Calculated properties

Crystal	Space group	System	experiment	Method	Remark	Result
Mg3SSe2 (100)	Immm, No. 71	9.5 Å film	-	r2SCAN+D4	-	electron affinity χ 3.45 eV
double perovskite barium indium tantalate	-	point defect Ca_Ba, 12.5% Ca	-	hybrid DFT (HSE06)	-	a 8.268 angstrom; mean dopant–neighbour distance over the 12 closest atoms 2.902 angstrom; volume change per atom -0.798 %
Hf4InGeN2	P-6m2, No. 187	-	-	DFT (LDA)	-	near-Fermi-level density of states (DOS, window half-width ≈ 0.4 eV) 0.382 states/eV per atom
antifluorite dimagnesium carbide	-	point defect Pd_Mg, 3.85% Pd	-	TASK	-	total spin moment ms of the cell 2.001 μ_B; highest spin magnetic moment among all atomic sites 0.406 μ_B
WPt4Cu3	C2/m, No. 12	neutral point defect Cu_Pt, 32-atom cell, from the pure elements	-	rev-vdW-DF2	doubtful: it includes the strain energy of another functional's geometry	defect formation energy 0.66 eV
SrIn6Ga2	P4/mmm	neutral C interstitial, 36-atom cell, from the pure elements	-	hybrid DFT (HSE06)	doubtful: it includes the strain energy of another functional's geometry	defect formation energy 3.04 eV
InAl4N5 (100)	I-4, No. 82	14.2 Å film	-	DFT (LDA)	-	ionization energy 6.09 eV
MgAuZn2 (100)	I-4m2, No. 119	10.1 Å film	-	AM05	-	near-Fermi-level density of states (DOS, window half-width ≈ 0.2 eV) 0.289 states/eV per atom
SnSiO4	Cmmm	-	-	hybrid DFT (HSE06)	-	computed widest gap in the density of states around EF 4.250 eV; computed energy gap between occupied and unoccupied states 4.250 eV
Zr4NiPtGe2Si2	Cm, No. 8	-	-	DFT (r2SCAN)	-	density ρ 8.032 g cm⁻³; ⟨dNN⟩ 2.543 angstrom; a 10.19 angstrom; unit cell dimension b 3.926 angstrom; c 9.618 angstrom; conventional unit-cell parameter β 118.2 deg
tungsten(VI) oxide (WO3)	P4/nmm, No. 129	-	WO3 (P21/c): band gap = 2.6 eV	DFT (LDA)	-	computed band gap Eg 0.38 eV
Ta7Ni6	R-3m, No. 166	point defect W_Ta (15-fold site), 1 in 28	-	r2SCAN+SOC	-	near-Fermi-level density of states (DOS, window half-width ≈ 0.4 eV) 0.885 states/eV per atom
Ir3Ni (11-20)	P-6m2, No. 187	8.1 Å film	-	hybrid DFT (HSE06)	-	computed band gap Eg 0.00 eV
WMoRuPt	Pmmm	-	-	hybrid DFT (HSE06)	-	computed band gap Eg 0.00 eV
CrPd14Te	P4/mmm, No. 123	neutral point defect v_Pd (site 5 of 5), 32-atom cell	-	hybrid DFT (HSE06)	-	near-Fermi-level density of states (DOS, window half-width ≈ 0.4 eV) 0.624 states/eV per atom; spin polarisation in the vicinity of the Fermi level 37.12 %; total spin moment ms of the cell 3.329 μ_B; highest spin magnetic moment among all atomic sites 3.671 μ_B
2H-ScCuO2	P63/mmc	Cr substituting for Sc, 25% Cr	-	DFT (PBEsol)	-	total spin moment ms of the cell 3 μ_B; highest spin magnetic moment among all atomic sites 2.879 μ_B
fluorite-type PtSn2	-	point defect Mn_Sn, 1 in 16	-	DFT (r2SCAN)	-	a 6.442 angstrom; mean dopant–neighbour distance over the 4 closest atoms 2.785 angstrom; volume change per atom -1.923 %
Ti4RuIr7Al4	C2/m, No. 12	close pair	-	DFT (r2SCAN)	-	d_min(Ru–Ru) 2.976 angstrom
Ta2VMoC2	P3m1, No. 156	neutral vanadium antisite on the Mo site, 24-atom cell, from the pure elements	-	r2SCAN+SOC	doubtful: it includes the strain energy of another functional's geometry	defect formation energy -0.46 eV
AgCu3Au4Sn4	C2/m, No. 12	-	-	DFT (PBEsol)	-	compression modulus 107 GPa
CsCl-type PtAl	-	-	-	LAK	-	atomic volume 14.6 Å³/atom
V2Te	P4/nmm, No. 129	point defect P_Te, 1 in 8	-	HSE06+D3(BJ)	-	energy of substitution -0.46 eV
MgTi2C (11-20)	R3m, No. 160	4.6 Å film	-	DFT (r2SCAN)	-	vacuum work function 3.32 eV
BaMg6Zn4	P-6m2	neutral Zn vacancy (8-fold site), 33-atom cell, from the pure elements	-	PET-OMAD-S (machine-learned potential)	-	defect formation energy 0.91 eV
bismuth(III) selenide (Bi2Se3)	R-3c, No. 167	-	Bi2Se3 (trigonal layered, R-3m): band gap = 0.2 eV (optical measurement)	r2SCAN0	-	computed widest gap in the density of states around EF 1.852 eV; computed energy gap between occupied and unoccupied states 1.852 eV
Ir4Rh	C2/m	Pt substituting for Rh, 1 in 6	-	DFT (r2SCAN)	-	a 8.586 angstrom; unit cell dimension b 3.838 angstrom; c 6.070 angstrom; mean dopant–neighbour distance over the 12 closest atoms 2.734 angstrom; volume change per atom 0.376 %
Ti3MoRu2	P4/mmm, No. 123	point defect Ag_Ru, 1 in 8	-	DFT (r2SCAN)	-	energy of substitution 1.97 eV
Zr6SiSb2 (10-10)	P-62m, No. 189	6.5 Å film	-	DFT (r2SCAN)	-	⟨dNN⟩ 2.790 angstrom; slab thickness d between the centres of the outermost atoms 4.530 angstrom; minimum distance between any two atoms 2.707 angstrom
HfPd2In	P4/mmm, No. 123	point defect Al_In, under +1.6% of biaxial strain in the (001) plane (on the ordered crystal's own axes), 1 in 8	-	MACE-MPA-0 (machine-learned potential)	-	energy of substitution -0.08 eV
Rb2TcF6	P-3m1, No. 164	neutral point defect Li_i, 27-atom cell	-	OFR2	doubtful: the average over energy may be far from the value at the Fermi level itself, and can even change the other way	near-Fermi-level density of states (DOS, window half-width ≈ 0.4 eV) 0.895 states/eV per atom
Pt3Ni3Ge4	Amm2	neutral Ni vacancy (9-fold site), 30-atom cell	-	r2SCAN+rVV10	-	near-Fermi-level density of states (DOS, window half-width ≈ 0.4 eV) 0.398 states/eV per atom
Sr7CaNi2S12	R32	-	-	hybrid DFT (HSE06)	-	ΔEf -1.62 eV atom⁻¹